DFT results

Crystal & Symmetry & System & measured & Method & Average volume per atom [Å3/atom] \\
\hline
layered perovskite Li$_{2}$SrTa$_{2}$O$_{7}$ & I4/mmm, tetragonal & - & volume 11.83 Å³/atom (diffraction) & r2SCAN meta-GGA & 11.8 \\
ordered AlSb$_{0.75}$As$_{0.25}$ & P-43m, cubic & - & - & r2SCAN meta-GGA & 27.8 \\
Pb2ZrSnO6 & P4/mmm & - & - & RPBE & 14.9 \\
PdNiGeSi & P4mm & - & - & DFT (PBEsol) & 13.4 \\
TiMoRu$_{2}$ & P4/mmm, tetragonal & - & - & DFT (PBEsol) & 14.3 \\
Ni$_{3}$Sn$_{2}$Sb$_{2}$ & C2/m, monoclinic & uniaxial strain ∥ [001]: +3% & - & MACE-MPA-0 (machine-learned potential) & 18.7 \\
Heusler TaRu$_{2}$Al & Fm-3m, cubic & - & - & PET-OMat-S (machine-learned potential) & 14.8 \\
α′-Ag$_{3}$In & Pm-3m, cubic & - & volume 17.79 Å³/atom (diffraction) & SevenNet-0 (machine-learned potential) & 19.0 \\